Calculated properties

PET-OMAD-S (machine-learned potential) gives ZrWSi2 (Pmmm) a volume per atom of 15.8 Å³ per atom. PBEsol gives MoN (P63/mmc) (+0.8% biaxial strain in the (0001) plane) a cell length a of 2.855 Å, a length of lattice vector c of 11.25 Å, a ρ of 9.201 g/cm3, a mean nearest-neighbour distance of 2.152 Å, a smallest first-neighbour distance of nitrogen of 2.138 Å and a distance from N to its farthest first-shell neighbor of 2.195 Å. In the lab, unstrained MoN (hexagonal) shows a density of 9.2 g/cm³ (298 K). PBE+rVV10L gives Sn2Ge3S5 (C2/m) (remark: doubtful: it includes the strain energy of another functional's geometry) a formation energy per atom of -0.37 eV atom⁻¹. LDA gives AuAgSb (P4/nmm) a calculated band-gap energy of 0.00 eV. PBE predicts that Hf2NiZn3 (P63/mmc) has a formation energy per atom of -0.27 eV atom⁻¹. PBE predicts that AuCuSnBi (P3m1) has a cell length a of 4.444 Å, a length of lattice vector c of 5.371 Å, a ρ of 10.63 g/cm3 and a mean nearest-neighbour distance of 2.737 Å. PET-OMat-S (machine-learned potential) gives LiAu2 (P6/mmm) a formation energy per atom of -0.35 eV atom⁻¹. PBEsol gives Ag3Zn3Sn2 (Pmm2) a D(E) averaged from about 0.2 eV below to about 0.2 eV above E_F of 0.286 states/eV per atom. PBEsol gives TaNb3P4 (C2) a cell length a of 4.689 Å, a b-axis lattice constant of 11.30 Å, a length of lattice vector c of 4.689 Å, a ρ of 7.800 g/cm3, a mean nearest-neighbour distance of 2.515 Å and a ∠(a, c) of the conventional cell of 90.18 °. PBE+rVV10L gives Sn2SSe3 (P-3m1) (P-3m1 order with 12% unlike pairs) a calculated E_g (direct) of 0.972 eV. PBEsol gives Rb4HCl3 (P4/mmm) (-1% biaxial strain in the (100) plane) a lowest Γ-point phonon frequency excluding acoustic modes (imaginary reported as negative) of 26.47 cm^-1, a one-third of the trace of the high-frequency dielectric tensor of 2.516 and a static refractive index n(0) averaged over directions of 1.586. PBE gives EuFe2As2 (I4/mmm) a net spin moment of 1.37 μB per atom. In experiments on EuFe2As2 (Fmmm), the saturation moment per atom is 1.4 μB (in a saturating field, along c, 2 K, SQUID magnetometry).